Within r2SCAN+rVV10, gallium arsenate (P21/c) (no spin) is found to have a formation energy of -1.7 eV per atom. As measured, GaAsO4 (P3121) has a formation enthalpy of -240.6 kcal/mol (298 K). Within HSE06, Gd8AgGa7O24 (P-1) is found to have a volume of 11 Å³ per atom. CaCoAs2O7 (P21/c) was studied in r2SCAN+U, where its magnetic moment equals 0.0 μB per atom. LaAl3C3 (P63/mmc) was studied in r2SCAN+rVV10, where its magnetic moment equals 0.0 μB per atom. Within r2SCAN, Hf2Si3 (P-4m2) is found to have a formation energy of -0.4 eV per atom. The (101) surface plane of C16H17O2N (P21) was studied in r2SCAN+D4, where its surface energy equals 0.1 J/m². Li3Mg2Al7Sb4Te8 (P1) was studied in r2SCAN+rVV10, where its bulk modulus equals 39 GPa. intermetallic Y2Sc3Ru4 (I4/mmm) was studied in r2SCAN, where its calculated band gap equals 0.0 eV. the thallium barium niobium oxide TlBa2NbO6 (R-3) was studied in HSE06, where its volume equals 15 Å³ per atom. the thorium zirconium oxide ThZrO4 (C2/c) was studied in HSE06, where its calculated least direct gap equals 6.16 eV and its calculated band gap with spin-orbit coupling equals 5.95 eV. Bi2Se3 (P21/m) was studied in r2SCAN+rVV10, where its density equals 7.46 g/cm³, its energy above competing phases equals 45 meV/atom and its cohesive energy equals 3.03 eV/atom. In the lab, Bi2Se3 (R-3m) shows a cohesive energy of 2.62 eV per atom (heats of formation). In the lab, Bi2Se3 (tetradymite, R-3m) shows a density of 7.51 g/cm³. A neutral Se vacancy defect in AlGeSe3 (R-3) (Se-rich) was studied in HSE06+D3, where its formation energy equals 1.8 eV. Within LDA, AcNiIrGa2 (P4/nmm) is found to have a volume of 18 Å³ per atom. Within r2SCAN, the zirconium titanium oxide Zr3TiO8 (I-42m) is found to have a volume of 11 Å³ per atom. Within r2SCAN, the aluminum titanium oxide AlTi6O3 (I4mm) is found to have a volume of 12 Å³ per atom. The (12-32) surface plane of carbonyl sulfide (R3m) was studied in r2SCAN+rVV10, where its surface energy equals 0.1 J/m². Within r2SCAN, the barium indium oxide Ba9In3O2 (P-3m1) is found to have a volume of 37 Å³ per atom. the iron cobalt germanide Fe2CoGe (Cmcm) was studied in r2SCAN, where its largest atomic moment equals 2.80 μB, its magnetisation equals 1.70 T and its size of the spin polarisation at Fermi level equals 42 %. Measurements on Fe2CoGe (F-43m) find a saturation moment per atom of 1.35 μB (polycrystal, 5 K, SQUID magnetometry at 5 T). Within r2SCAN, lead sesquioxide (R-3) is found to have a volume of 18 Å³ per atom. As measured, Pb2O3 (P21/c) has a volume of 15.28 Å³/atom (diffraction). Within r2SCAN+D4, Sc3Bi2I2 (R-3m) is found to have a volume of 30 Å³ per atom. Cd2GeS4 (I-4) was studied in r2SCAN, where its calculated band gap equals 2.2 eV. Y2Ni2O7 (Fd-3m) was studied in r2SCAN, where its density equals 5.73 g/cm³, its energy above competing phases equals 16 meV/atom and its cohesive energy equals 5.68 eV/atom. Within r2SCAN, Ag7CmNbV7O8F32 (P1) is found to have a density of 4.92 g/cm³, an energy above competing phases of 28 meV/atom and a cohesive energy of 4.67 eV/atom. A Cu interstitial in magnesium zirconium oxide MgZr4O9 (C2/m) was studied in r2SCAN, against HSE06's band edges, where its defect's donor level, below the conduction-band bottom equals 1.49 eV, its defect's deepest level, from the nearer band edge equals 2.08 eV and its defect's acceptor level, above the valence-band top equals 3.81 eV.